At the TM level, Ni₂CoSi₆ (P3̄m1, trigonal) shows a volume of 12.6 Å³ per atom.

According to optB88-vdW, Ca₄RbKCs₂Sb₄ (I4mm, tetragonal) has a volume of 41.7 Å³ per atom.

According to SevenNet-l3i5 (machine-learned potential), PtTiO₄ (I4₁md, tetragonal) has a volume of 11.1 Å³ per atom.

At the LDA level, AlCdSbSe (R3m, rhombohedral) (-2.4% biaxial strain in the (0001) plane) shows a volume of 26.7 Å³ per atom.

At the r2SCAN+D3(BJ) level, SrAs2Sc2O7 (R32) shows a volume of 17.6 Å³ per atom.

At the rVV10 level, HfRuI6 (P-31m) (+1.5% biaxial strain in the (0001) plane) shows a volume of 36.6 Å³ per atom.

At the HSE12s level, GaCd₂CuS₄ (I4̄, tetragonal) shows a volume of 22.0 Å³ per atom.

At the optB88-vdW level, Al₂CuRhTi₂ (P6̄m2, hexagonal) shows a volume of 14.8 Å³ per atom.

At the HSE06 level, ZnCd₂MgTe₄ (Pmm2, orthorhombic) shows a volume of 33.3 Å³ per atom.

At the r²SCAN level, RhBa₄AsBrCl (P2/m, monoclinic) (+2% uniaxial strain along [010]) shows a volume of 36.3 Å³ per atom.

According to PET-OMAD-S (machine-learned potential), Al₂GaP₂As (I4̄m2, tetragonal) (+3% biaxial strain in the (001) plane) has a volume of 21.7 Å³ per atom.

According to MACE-MPA-0 (machine-learned potential), AgSiF6 (P-1) has a volume of 13.6 Å³ per atom.

At the r²SCAN level, W4Ti3 (R3m) shows a volume of 16.0 Å³ per atom.

According to HSE06, AlCdMgCa₃ (I4/mmm, tetragonal) has a volume of 28.5 Å³ per atom.

At the PBEsol level, ZnAgAsSe₄ (I4̄, tetragonal) shows a volume of 23.5 Å³ per atom.

According to PBEsol0, MgK₂C₂O₆ (R3̄m, rhombohedral) has a volume of 11.8 Å³ per atom.

At the HSE06 level, ZnHgCd₂Se₃S (Pmm2, orthorhombic) shows a volume of 26.6 Å³ per atom.

When unstrained NbB (Cmcm) is measured, the volume is 11.39 Å³/atom (diffraction). According to PET-OMat-S (machine-learned potential), CrB-type NbB (+4.5% biaxial strain in the (010) plane) has a volume of 12.4 Å³ per atom.

According to vdW-DF3-opt2, IrSb (P6₃/mmc, hexagonal) has a volume of 19.7 Å³ per atom.

According to PBEsol, YBC (P6̄m2, hexagonal) has a volume of 10.4 Å³ per atom.

At the PBEsol level, PdTa (P4/mmm, tetragonal) shows a volume of 15.8 Å³ per atom.

At the LDA level, SnSc (Cmcm, orthorhombic) shows a volume of 22.2 Å³ per atom.

At the r²SCAN level, AlInBAs₃ (Pmn2₁, orthorhombic) shows a volume of 21.1 Å³ per atom.

According to MACE-MPA-0 (machine-learned potential), La2TaNb3Ir4 (C222) has a volume of 21.4 Å³ per atom.

According to PET-OMat-S (machine-learned potential), CdZnBe₂Se₄ (I4̄, tetragonal) has a volume of 21.5 Å³ per atom.

According to r²SCAN, AuNa₃O (Pm3̄m, cubic) (+1% biaxial strain in the (001) plane) has a volume of 18.9 Å³ per atom.

At the PBEsol level, Al₂Mo (P2/m, monoclinic) shows a volume of 15.2 Å³ per atom.

At the PBEsol level, Li₃SbSe₃S (Cm, monoclinic) shows a volume of 23.8 Å³ per atom.

According to PBEsol, TiRaO₃ (Pm3̄m, cubic) has a volume of 13.0 Å³ per atom.

At the GFN1-xTB (tight binding) level, B₃N₂As (I4̄m2, tetragonal) (at 5 GPa) shows a volume of 8.1 Å³ per atom.

According to r2SCAN+SOC, AlWTaTi (Pmmm, orthorhombic) has a volume of 16.3 Å³ per atom.

At the r²SCAN level, RhKTe₂ (P3̄m1, trigonal) shows a volume of 28.3 Å³ per atom.